Task: estimate the DFT (r2SCAN) result for Ta2W5C2 (I4/mmm).
Answer: computed band gap 0.0 eV

Q: What does DFT (r2SCAN) give for tungsten(IV) chloride (C2/m)?
A: The computed least direct gap is 0.54 eV.

Q: What does DFT (r2SCAN) give for Sr2FeIrO6 (P4/mmm)?
A: The largest atomic moment is 3.55 μB, the magnetisation is 0.61 T, the size of the spin polarisation at Fermi level is 55 % and the lead of parallel spins over the best other order is 8 meV per magnetic atom.

Q: What does DFT (r2SCAN) give for CsNaFe2O4 (Pma2)?
A: The volume is 17 Å³ per atom.

Q: What does DFT-PBE give for TlVI3 (P63/mmc)?
A: The density is 5.74 g/cm³, the energy above competing phases is 54 meV/atom and the cohesive energy is 2.78 eV/atom.

Q: What does DFT (r2SCAN) give for MnPdSn (F-43m)?
A: The volume is 20 Å³ per atom.

Q: What does optB86b-vdW give for Si2O2NF (Cc)?
A: The volume is 13 Å³ per atom.

Task: estimate the DFT (r2SCAN) result for WReAl2 (Pmma).
Answer: bulk modulus 218 GPa

Experimentally, Ba2TiO4 (P21/c) has a volume of 17.61 Å³/atom (diffraction).
Task: estimate the DFT (r2SCAN) result for Ba2TiO4 (Ama2).
Answer: volume 18 Å³ per atom

Task: estimate the DFT (r2SCAN) result for TlSc5S8 (C2/m).
Answer: volume 23 Å³ per atom

Task: estimate the DFT-PBE result for MgIn2Ga (P4/nmm).
Answer: bulk modulus 38 GPa

Task: estimate the r2SCAN+U result for vanadium(IV) oxide (Amm2).
Answer: largest atomic moment 0.85 μB, magnetisation 0.39 T and lead of parallel spins over the best other order 10.4 meV per magnetic atom